DFT results

Compound & Symmetry & System & Functional & Remark & Result & experiment \\
\hline
orthorhombic MnFePt2 & Pmmm, No. 47 & - & DFT-r2SCAN & - & net moment 0.00 μB/atom & - \\
rhombohedral Al2AsSb & R3m, No. 160 & +1% equibiaxial strain in (0001), other strain components zero & DFT-PBEsol & - & mean distance to the nearest neighbour 2.532 Å; shortest distance from Al to its first shell of neighbours 2.474 Å; longest distance from Al to its first shell of neighbours 2.673 Å & - \\
tetragonal Mn6AgZnN2 & P4/mmm, No. 123 & +3% [110] uniaxial strain, lateral dimensions fixed & DFT (LDA) & - & net moment 0.92 μB/atom & - \\
trigonal Pb3S2Se & P-3m1, No. 164 & - & DFT-PBE & - & shear modulus (Hill average) 29.64 GPa; Young's modulus (Hill average) 74.68 GPa; elastic constant C11 88.64 GPa; elastic constant C12 27.06 GPa; elastic constant C13 39.32 GPa & - \\
Mg3ZnS2Se2 & I4/mmm & +1.5% uniaxial strain along [100] & DFT-PBE & doubtful: the gap is so narrow that the bands may be inverted & hole mass (harmonic mean over directions) 0.419 m_e & - \\
orthorhombic TaWMo2Se8 & Pmm2, No. 25 & under biaxial strain of +1% in the (010) plane & PBE+D3(BJ) & - & longest distance from W to its first shell of neighbours 2.547 Å; strain normal to the (010) plane -0.353 % & - \\
GaP & - & +1% uniaxial strain parallel to [110] & DFT-PBEsol & without LO-TO splitting & top optical phonon 356 cm-1 & unstrained GaP (zinc blende, F-43m): highest zone-centre phonon = 367 cm⁻¹ (Raman spectroscopy) \\
trigonal ScBiAl2O6 & P-3m1, No. 164 & - & DFT-PBEsol & - & energy of formation -2.67 eV/atom & - \\
cubic AuPd3 & Pm-3m, No. 221 & lattice fixed to that of AuCu3 & DFT-PBEsol & doubtful & density of states within about 0.2 eV of the Fermi level 1.086 states/eV per atom & - \\
hexagonal Cs2ZrPCl & P-6m2, No. 187 & - & DFT-r2SCAN & - & volume 40.9 Å³/atom & - \\
orthorhombic MnZnO2 & Pmc2_1, No. 26 & - & SCAN & - & net moment 1.25 μB/atom & - \\
CdPSe3 & - & freestanding sheet, in-plane strain: +2%, biaxial & DFT-PBEsol & - & energy relative to the unstrained cell 5.582 meV/atom; mean in-plane stress, positive in tension 1.270 N/m & - \\